Computed values

Q: What does r²SCAN+rVV10 give for an Al-on-B substitution in Co2B (cobalt boride) (I4/mcm, no. 140) (1 of 8 replaced)?
A: The ΔE_sub is 1.7 eV.

Q: What does DFT-PBEsol give for the (10-10) surface of ScIrGa (P-62m) (6.1 Å film) (remark: doubtful)?
A: The work function is 3.7 eV.

Task: estimate the DFT-HSE06 result for the intermetallic PdZn5(10-10) surface (P-62m, no. 189) (8.2 Å thin film).
Answer: work function 3.8 eV

Q: What does rVV10 give for a Ru-on-Ge substitution in orthorhombic GeS (Pnma, no. 62) (1 of 16 replaced)?
A: The computed largest eigenvalue gap in the neighborhood of the Fermi level is 0.999 eV and the computed ε(lowest unoccupied) − ε(highest occupied) is 0.999 eV.
As measured, undoped GeS (Pnma) has a band gap of 1.59 eV (single crystal, room-temperature absorption).